[PBEsol] CuAu-ordered Ga2PAs (space group P-4m2): cell volume per atom = 21.8 Å³/atom
[PBE] rutile zinc fluoride (space group #136), ε_biax = +2.4% in the (001) plane: cell volume per atom = 12.6 Å³/atom [lab value: unstrained ZnF2 (P42/mnm): volume 11.56 Å³/atom (293 K, diffraction)]
[PBE] cubic perovskite lead zirconate: cell volume per atom = 14.7 Å³/atom [lab value: PbZrO3 (Pbam): volume 14.27 Å³/atom (100 K, diffraction)]
[CHGNet 0.3.0 (machine-learned potential)] SnSi2CGe2 (space group P3m1), at 2 GPa: cell volume per atom = 17.2 Å³/atom
[PBE] CuNbO3 (space group #167), ε_[11-20] = -2%, uniaxial: cell volume per atom = 11.2 Å³/atom [lab value: unstrained CuNbO3 (C2/m): volume 13.54 Å³/atom (diffraction)]
[LAK] fcc tin: cell volume per atom = 30.0 Å³/atom [lab value: Sn (I41/amd): volume 27.05 Å³/atom (diffraction)]
[MACE-MPA-0 (machine-learned potential)] Pb3Zr2O7 (space group #139): cell volume per atom = 15.7 Å³/atom
[PBEsol] GaAlAsP (space group #6), ε_[010] = -1.5%, uniaxial: cell volume per atom = 21.3 Å³/atom
[LDA] SiGe (space group #166): cell volume per atom = 20.7 Å³/atom
[PET-OMat-S (machine-learned potential)] Cs2SiP2 (space group #72): cell volume per atom = 34.5 Å³/atom [lab value: volume 32.66 Å³/atom (diffraction)]
[LDA] GaAlAsBi (space group #24), ε_biax = -1% in the (001) plane: cell volume per atom = 25.8 Å³/atom
[PBEsol] Cs2PbSnCl6 (space group #123): cell volume per atom = 34.7 Å³/atom
[r²SCAN] GaAl5P3As3 (space group #156), ε_biax = -1% in the (0001) plane: cell volume per atom = 21.3 Å³/atom
[PBEsol] MgPbSe2 (space group #166): cell volume per atom = 24.3 Å³/atom
[r²SCAN] K2In2IClBr2 (space group #99): cell volume per atom = 32.8 Å³/atom
[rigid-ion Morse (force field)] Ba2TiSnO6 (space group #123), ε_biax = -0.5% in the (001) plane: cell volume per atom = 13.4 Å³/atom
[PBE] Ta3Mo2CrN6 (space group #12), ε_biax = -2.25% in the (001) plane: cell volume per atom = 9.9 Å³/atom
[PBEsol] VFeN2 (space group #115), ε_[100] = -2%, uniaxial: cell volume per atom = 9.8 Å³/atom
[r2SCAN+SOC] WRuN (space group #129): cell volume per atom = 11.5 Å³/atom
[PET-OMat-S (machine-learned potential)] PbCdSeTe (space group #160), ε_[0001] = -1.6%, uniaxial: cell volume per atom = 29.2 Å³/atom
[PBE] Ir2PtCuAl4 (space group #6), ε_[100] = -2%, uniaxial: cell volume per atom = 14.3 Å³/atom
[rev-vdW-DF2] platinum disulfide (space group #164): cell volume per atom = 18.2 Å³/atom [lab value: volume 18.26 Å³/atom (diffraction)]
[PBEsol] YRu3Si2 (space group P6/mmm), -1% biaxial strain in the (0001) plane: cell volume per atom = 15.6 Å³/atom
[PBEsol] YSc2Al3N6 (space group Cm): cell volume per atom = 10.4 Å³/atom